How well do first-principles methods describe scheelite-type AgTcO4 (I41/a)?

Lattice constant c: calculated: r²SCAN 11.59 Å; GGA-PBEsol 11.33 Å; GGA-PBE 11.62 Å | lab: 11.875 Å (scheelite, X-ray diffraction); 11.81 Å (100 K, diffraction)
Volume: calculated: HSE 14.61 Å³/atom; MACE-MPA-0 (machine-learned potential) 15.07 Å³/atom; PET-OMAD-S (machine-learned potential) 13.12 Å³/atom; r²SCAN 13.53 Å³/atom; r²SCAN+SOC 13.51 Å³/atom; GGA-PBE 14.62 Å³/atom; SevenNet-0 (machine-learned potential) 14.64 Å³/atom; r²SCAN+rVV10 13.12 Å³/atom; LDA 12.17 Å³/atom; PW91 13.96 Å³/atom; GGA-PBEsol 13.05 Å³/atom; PET-OMat-S (machine-learned potential) 14.57 Å³/atom | lab: 13.84 Å³/atom (100 K, diffraction)
Lattice constant a: calculated: GGA-PBE 5.495 Å; r²SCAN 5.292 Å; GGA-PBEsol 5.258 Å | lab: 5.303 Å (100 K, diffraction); 5.319 Å (scheelite, X-ray diffraction)